formula	space group	case	experiment	theory	result
WSiP3	No. 164	-	-	r2SCAN meta-GGA	ΔHf -0.33 eV per atom
cubic NaTaO3	Pm-3m	-	NaTaO3 (orthorhombic, Pnma): band gap 4.1 eV (direct)	HSE06 hybrid DFT	computed minimum vertical gap between the valence and conduction bands 4.55 eV
CsRh4Pd6Zn4As4	No. 139	-	-	r2SCAN+rVV10	magnetic moment per atom 0.00 μB/atom
Ba2MgH2S2	No. 139	-	-	HSE06 hybrid DFT	computed minimum vertical gap between the valence and conduction bands 3.60 eV; computed SOC-corrected band gap 3.39 eV; ρ 4.01 g/cm^3; decomposition energy (negative if stable) 7 meV per atom
YNiAl	No. 62	(101)-oriented surface	-	RPBE	RPBE E_ads(N2, molecular) -0.73 eV
MnZn15Ge16SbAs24P7	No. 1	-	-	r2SCAN meta-GGA	magnetic moment per atom 0.00 μB/atom
Sr2Pb5Cu2S8	No. 2	-	-	r2SCAN meta-GGA	computed bandgap 1.14 eV
LaPtThN3	No. 2	-	-	r2SCAN meta-GGA	magnetic moment per atom 0.00 μB/atom
ZnGa2SnN4	Pmn21	-	-	r2SCAN meta-GGA	average volume per atom 12.4 Å³ per atom
Fe13Si3	No. 221	-	-	r2SCAN meta-GGA	ρ 7.43 g/cm^3; decomposition energy (negative if stable) 17 meV per atom; E_coh 4.82 eV per atom; DOS(EF) 0.72 per eV per atom
BiTaO4	Pnna	-	-	HSE06 hybrid DFT	ΔHf -2.26 eV per atom
PtGe (platinum monogermanide)	No. 198	-	-	r2SCAN meta-GGA	ρ 13.48 g/cm^3; E_coh 5.05 eV per atom; DOS(EF) 0.263 per eV per atom
CuTaS3	No. 2	-	-	r2SCAN meta-GGA	shear modulus 31 GPa; Young's modulus E 83 GPa
FeCr2O4 (iron(II) chromite)	No. 141	-	FeCr2O4 (spinel, Fd-3m): saturation moment per atom 0.11 μB	r2SCAN+U	magnetic moment per atom 0.29 μB/atom
Ca2MnSnO6	No. 14	-	-	r2SCAN+U	largest atom-resolved magnetic moment 2.64 Bohr magnetons; μ_0M_s 0.31 T; energy advantage of parallel spin alignment over the best alternative arrangement 3 meV per magnetic atom
BaAu2O4	Cmmm	-	BaAu2O4 (I41/a): volume 15.14 Å³/atom (diffraction)	HSE06 hybrid DFT	average volume per atom 17.8 Å³ per atom
Sr2HfO4	No. 55	-	-	r2SCAN meta-GGA	average volume per atom 14.8 Å³ per atom
TaCoAl	No. 74	-	-	r2SCAN meta-GGA	transport spin polarisation Pt (negative for minority spin) 8 %; minimum directional plasma frequency 3.29 eV; ωp (maximum over directions) 3.48 eV; ρ0λ 15.2 10⁻¹⁶ Ω m²; resistivity × electron MFP, best axis 14.2 10⁻¹⁶ Ω m²; ρλ along the worst axis 16.6 10⁻¹⁶ Ω m²
Sn2O2Br	No. 139	-	-	r2SCAN+rVV10	average volume per atom 18.2 Å³ per atom
Sn28O41Se	No. 1	-	-	HSE06 hybrid DFT	computed SOC-corrected band gap 3.24 eV
monoclinic hafnium dioxide	No. 14	-	bulk modulus 195 GPa (X-ray diffraction under pressure)	r2SCAN meta-GGA	B0 207 GPa
Ti2W3N6	P63/mcm	no spin	-	r2SCAN meta-GGA	average volume per atom 10.2 Å³ per atom
CsZnScSe3	Cmcm	-	-	HSE06 hybrid DFT	ΔHf -1.51 eV per atom
CrZr2VN4	Imma	-	-	r2SCAN meta-GGA	ρ 6.68 g/cm^3; decomposition energy (negative if stable) 104 meV per atom; E_coh 6.26 eV per atom; DOS(EF) 0.20 per eV per atom